Calculated properties

Formula & Symmetry & System & lab value & Functional & Result \\
\hline
ordered In$_{0.5}$GaAl$_{0.5}$PN & P2, #3 & +2% uniaxial strain along [010], other dimensions held & - & PBEsol & average DOS within approximately ±0.2 eV of the Fermi level 0.098 states/eV per atom; strain energy per atom 2.938 meV atom⁻¹; uniaxial stress σ (positive in tension) 2.918 GPa \\
Au$_2$CuIn$_4$ & R-3m, #166 & on the lattice of Au2CuSn4 & - & WC & average DOS within approximately ±0.2 eV of the Fermi level 0.394 states/eV per atom \\
InPd$_6$V & P4/mmm, #123 & at 5 GPa & - & PBEsol & average DOS within approximately ±0.2 eV of the Fermi level 0.544 states/eV per atom; DOS spin polarization near E$_F$ 19.64 %; highest spin magnetic moment among all atomic sites 0.146 μB \\
AgCrRh$_2$ & P4/mmm, #123 & - & - & PBEsol & average DOS within approximately ±0.2 eV of the Fermi level 1.018 states/eV per atom; average band velocity magnitude at E$_F$ 4.057 10⁵ m/s; isotropic shear modulus μ (Hill approximation) 85.86 GPa; E$_{VRH}$ 227.3 GPa; c$_{11}$ 407.8 GPa; c$_{12}$ 100.1 GPa \\
ordered Zr$_{0.5}$Ti$_{1.5}$BiP & P3m1, #156 & - & - & WC & average DOS within approximately ±0.2 eV of the Fermi level 0.403 states/eV per atom \\
InSr & Pm-3m, #221 & - & - & r2SCAN+D3(BJ)-ATM & average DOS within approximately ±0.2 eV of the Fermi level 0.531 states/eV per atom; average band velocity magnitude at E$_F$ 8.236 10⁵ m/s; E − E(R-3m) -100.8 meV atom⁻¹ \\
Ir$_7$Ta & Fm-3m, #225 & - & - & LDA & average DOS within approximately ±0.2 eV of the Fermi level 0.816 states/eV per atom \\
Ge$_3$PtSr & I4mm, #107 & -4.5% biaxial strain in the (001) plane, other dimensions held & - & vdW-DF-cx & average DOS within approximately ±0.2 eV of the Fermi level 0.281 states/eV per atom \\
CuGa$_4$Ru$_3$ & R-3m, #166 & at 8 GPa & - & MS-PBEl & average DOS within approximately ±0.2 eV of the Fermi level 0.241 states/eV per atom \\
anti-CdI2-type Ti2O & P-3m1 & +6.75% shear strain between [0001] and [1-100] & - & revTPSS & average DOS within approximately ±0.2 eV of the Fermi level 0.376 states/eV per atom; average band velocity magnitude at E$_F$ 3.768 10⁵ m/s \\
manganese aluminum boride MAB phase & Cmmm, #65 & +2% uniaxial strain along [001], other dimensions held & unstrained Mn2AlB2 (Cmmm): ordered moment = 0.71 μB (for Mn, 1.6 K, neutron powder diffraction) & HSE06 & average DOS within approximately ±0.2 eV of the Fermi level 0.105 states/eV per atom; DOS spin polarization near E$_F$ 98.20 %; highest spin magnetic moment among all atomic sites 0.634 μB; strain energy per atom 6.282 meV atom⁻¹; uniaxial stress σ (positive in tension) 11.15 GPa \\
IrNb & P4/mmm, #123 & -2% uniaxial strain along [001] & - & MN12-L & average DOS within approximately ±0.2 eV of the Fermi level 0.756 states/eV per atom; average band velocity magnitude at E$_F$ 6.504 10⁵ m/s \\